γ-copper monobromide (F-43m) (at the r2SCAN geometry) was studied in r2SCAN0, where its calculated direct band gap equals 3.17 eV. Experimentally, it has a band gap of 2.94 eV (298 K). Cs2ZnGe3S8 (P21/c) was studied in HSEsol (remark: it relaxed far from the starting structure), where its calculated direct band gap equals 3.31 eV. hexagonal phosphoric anhydride was studied in PBEsol (remark: it relaxed far from the starting structure), where its calculated direct band gap equals 5.72 eV. Within PBE0, LiCrGe2O6 (P21/c) is found to have a calculated direct band gap of 5.56 eV. BaHgS2 (Pmc21) (r2SCAN+rVV10 optimized structure) was studied in LC-ωPBE, where its calculated direct band gap equals 6.64 eV. Within r2SCAN+rVV10, Ag5SbS4 (Cmc21) is found to have a calculated direct band gap of 1.04 eV. When it is measured, the band gap is 1.62 eV (stephanite, powder, diffuse reflectance spectroscopy). RbCuZrS3 (Cmcm) was studied in revPBE+D3, where its calculated direct band gap equals 0.58 eV. Experimentally, it has a band gap of 1.44 eV (diffuse reflectance). Within r2SCANh, dilithium tetrafluoroberyllate (R-3) is found to have a calculated direct band gap of 9.68 eV. Within HSE06+D3, TlInP2Se6 (P-1) (remark: D3 may have made this false) is found to have a calculated direct band gap of 2.33 eV. γ-bismuth tungsten oxide was studied in optB86b-vdW, where its calculated direct band gap equals 2.11 eV. Within HSE06 with spin-orbit coupling, gamma-trisilicon tetranitride (at the r2SCAN geometry) is found to have a calculated direct band gap of 4.78 eV. In the lab, it shows a band gap of 4.8 eV (cubic spinel, powder, soft X-ray absorption and emission spectroscopy). palmierite-type tristrontium phosphate was studied in HSE06, where its calculated direct band gap equals 7.57 eV. Within HSEsol, sodium triborate (P21/c) is found to have a calculated direct band gap of 7.07 eV. Within B3LYP, α-BiB3O6 (C2) (remark: it relaxed far from the starting structure) is found to have a calculated direct band gap of 6.00 eV. Na2B8O13 (P21/c) was studied in LAK, where its calculated direct band gap equals 6.03 eV. half-Heusler zirconium nickel stannide was studied in HSE06+D3, where its calculated direct band gap equals 1.21 eV. In the lab, it shows a smallest direct gap of 1.0 eV (half-Heusler, single crystal, optical reflectivity with Kramers-Kronig analysis). cadmium tetraphosphide (P21/c) was studied in optB86b-vdW, where its calculated direct band gap equals 0.49 eV. As measured, CdP4 (P21/c) has a band gap of 1.15 eV (monoclinic, polycrystal, thermal gap from electrical measurements, resistivity and Hall constant). Within G0W0@PBE, CsNbB2O6 (Pmn21) (at the r2SCAN geometry) is found to have a calculated direct band gap of 5.95 eV. Within mTASK, cadmium germanium diphosphide chalcopyrite (at the r2SCAN geometry) is found to have a calculated direct band gap of 2.02 eV. Measurements on it find a band gap of 1.8 eV. Within HSE06, Sr2Si5N8 (Pmn21) (on the r2SCAN structure) is found to have a calculated direct band gap of 4.50 eV. In the lab, it shows a band gap of 4.68 eV (orthorhombic, powder, diffuse reflection spectroscopy). Within optB86b-vdW, In4(P2S6)3 (P21/c) is found to have a calculated direct band gap of 1.52 eV. half-Heusler HfPdSn (F-43m) was studied in HSE06+D3, where its calculated direct band gap equals 1.78 eV. Within B3LYP, alpha-Zn3P2 (P42/nmc) is found to have a calculated direct band gap of 1.53 eV. When it is measured, the band gap is 1.5 eV. KSb (P21/c) (r2SCAN+rVV10 optimized structure) was studied in an optimally tuned hybrid with spin-orbit coupling, where its calculated direct band gap equals 1.44 eV. In the lab, KSb (P21/c) shows a band gap of 0.9 eV.